## Al$_2$In$_4$As$_3$Sb$_3$ (space group P3m1)
PET-MAD-S 1.6 (machine-learned potential) results
enthalpy of formation: -0.30 eV atom⁻¹

## Nb$_2$S$_5$ (space group P2$_1$/m)
r2SCAN results
remark: doubtful: it includes the strain energy of another functional's geometry
enthalpy of formation: -0.90 eV atom⁻¹

## Zn$_4$PdPt$_2$ (space group I4/mmm)
BEEF-vdW results
enthalpy of formation: -0.47 eV atom⁻¹

## ScAl4N5 (space group I-4m2)
PET-OMat-S+D3(BJ) (machine-learned potential) results
enthalpy of formation: -1.53 eV atom⁻¹

## orthorhombic PtSi (space group Pnma)
r2SCAN results
enthalpy of formation: -0.69 eV atom⁻¹
measured: formation enthalpy -120 kJ/mol, or -0.62 eV/atom (298.15 K)

## MoPt2Ni2 (space group C2/m)
SevenNet-0 (machine-learned potential) results
remark: doubtful: it relaxed to a cell whose proportions differ from the given one's by over 8%
enthalpy of formation: -0.29 eV atom⁻¹

## AgAu$_2$Si (space group R$\bar{3}$m)
LDA results
enthalpy of formation: 0.04 eV atom⁻¹

## Au$_3$WMg$_2$ (space group P4/mmm)
HSE06 results
remark: doubtful: it includes the strain energy of another functional's geometry
enthalpy of formation: -0.10 eV atom⁻¹

## Cs$_2$LaKI$_6$ (space group R3)
r²SCAN+D3(BJ) results
remark: doubtful: it includes the strain energy of another functional's geometry
enthalpy of formation: -1.99 eV atom⁻¹

## LiSnP (space group P63mc)
r2SCAN results
enthalpy of formation: -0.11 eV atom⁻¹

## In$_4$PSb$_3$ (space group P$\bar{4}$m2)
r²SCAN+D3(BJ)-ATM results
enthalpy of formation: -0.22 eV atom⁻¹

## AlHg$_2$CuTe$_4$ (space group I$\bar{4}$)
PBEsol results
enthalpy of formation: -0.22 eV atom⁻¹